* Ca2PdPtAu2Al4 (space group Amm2, orthorhombic): HSE06 hybrid DFT vt (polycrystal) 1.629 km s⁻¹, θD from elastic constants 202.8 K
* lanthanum gold sulfide LaAuS2 (space group R-3m, rhombohedral), (10-10) facet, 7.7 Å film: BEEF-vdW (remark: doubtful: it includes the strain energy of another functional's geometry) surface energy 0.72 J m-2
* cesium manganese fluoride Cs2MnF5 (space group P4/mmm, tetragonal), Zn_Mn center, 1 in 4: HSE06 hybrid DFT (remark: not the ground state) calculated largest Eg near the Fermi energy 3.228 eV, calculated energy separation between the highest filled and lowest empty states 3.228 eV, cell spin magnetic moment 11 Bohr magnetons, highest spin moment of any atom 3.441 Bohr magnetons
* Mg3TiNi4 (space group P4/mmm), Fe substituting for Ni (9-fold site), 1 in 16: DFT (PBEsol) (remark: doubtful) substitutional energy 0.30 eV
* ZrGe2O6, (10-11) surface slab, about 12 Å thick (on the ordered crystal's own axes): HSE06 hybrid DFT valence band maximum below the vacuum level 8.26 eV
* vanadium palladium silver sulfide V2PdAgS4 (space group P-3m1, trigonal), (11-20) facet, 4.7 Å film: r2SCAN meta-GGA mean nearest-neighbour (NN) spacing 2.287 angstrom, slab thickness between the outermost nuclei 3.620 angstrom, minimum distance between any two atoms 2.239 angstrom
* CrIr (space group P4/mmm), (101) surface, 8.6 Å film: WC density of states within about 0.2 eV of the Fermi energy 1.046 states/eV per atom
* Ga6As5Sb (space group Pm), neutral Cu interstitial, 48-atom cell: r2SCAN meta-GGA maximum atomic displacement in the host lattice 0.116 angstrom
* Hf5VC2N4 (space group P3m1, trigonal), neutral v_C center (next to 3 Hf and 3 V), 48-atom cell: r2SCAN+rVV10 (remark: doubtful: the cells may be in different spin or electronic states, so their differences needn't come from the stated change) density of states within about 0.4 eV of the Fermi energy 0.289 states/eV per atom
* calcium carbide CaC6 (space group P63/mmc, hexagonal): DFT (PBEsol) compression modulus 164 GPa [experiment: CaC6 (rhombohedral, R-3m): bulk modulus 119 GPa (300 K, synchrotron x-ray diffraction in diamond-anvil cell)]
* NiAs-type aluminium phosphide, neutral P_i center, 48-atom cell, P-rich: HSE06 hybrid DFT (remark: doubtful: it includes the strain energy of another functional's geometry) ΔEf 2.37 eV
* Ir2Pt (space group I4/mmm), (100) surface, 8.2 Å film: optB88-vdW density of states within about 0.2 eV of the Fermi energy 1.330 states/eV per atom